Computed values

PbSiAs₂ (I-42d)
functional: HSE06
calculated smallest direct gap: 0.490 eV

2H-ScCuO₂ (P6₃/mmc), sheared by +3% between the [11-20] and [1-100] axes
functional: AK13
calculated smallest direct gap: 2.792 eV
measured: unstrained ScCuO2 (3-layer polytype, R-3m): optical gap 3.88 eV (powder, UV-vis absorption spectra)

Cs₂TiClBr₅ (I4mm), using the Cs₂HfClBr₅ cell parameters
functional: OFR2
calculated smallest direct gap: 1.721 eV

CaTaNO₂ (Imma)
functional: MGGAC
calculated smallest direct gap: 1.107 eV
measured: CaTaNO2 (orthorhombic perovskite, Pnma): band gap 2.4 eV (powder, diffuse reflectance)

C12H4F4Cl2O2 (P-1), at 4 GPa
functional: r2SCAN+D3(BJ)
calculated smallest direct gap: 1.216 eV

Si2H2Cl4 (P21/c), at 3 GPa
functional: HISS
calculated smallest direct gap: 6.354 eV

CaLiAs (P-6m2)
functional: HSE12s
calculated smallest direct gap: 1.804 eV

C₄O₂S₄ (P2₁/c)
functional: HSE06+D3
calculated smallest direct gap: 3.579 eV
hole mass (harmonic mean over directions): 4.104 m_e

In₄Al₂P₅As (P3m1), (0001)-plane biaxial strain: +1.6%
functional: HSEsol
calculated smallest direct gap: 1.438 eV

ordered Mg₀.₂₅Cd₀.₅Zn₀.₂₅S (P-42m)
functional: HSE06
calculated smallest direct gap: 2.846 eV
hole mass (harmonic mean over directions): 0.478 m_e

InAl₂B₂Sb₄As (Imm2)
functional: M06-SX
calculated smallest direct gap: 1.126 eV

ordered Ba₀.₂₅Sr₀.₂₅Ca₀.₅S₂ (P422)
functional: PBEsol+D3(BJ)
calculated smallest direct gap: 1.226 eV

ordered ZnSiP₁.₅Sb₀.₅ (C2), using the Zn₂Si₂P₃As cell parameters
functional: HSE06
calculated smallest direct gap: 1.390 eV
hole mass (harmonic mean over directions): 0.238 m_e

HgMg₂S₃ (P3m1), using the PbMg₂S₃ cell parameters
functional: r2SCAN
calculated smallest direct gap: 1.067 eV

CdPbSSe (R3m)
functional: LDA
calculated smallest direct gap: 1.243 eV

Ba₃Sc₂Cu₂O₅S₂ (I4/mmm), (110)-plane biaxial strain: +0.5%
functional: r2SCAN
calculated smallest direct gap: 2.023 eV
measured: unstrained Ba3Sc2Cu2O5S2 (I4/mmm): band gap 3.27 eV (powder, diffuse reflectance)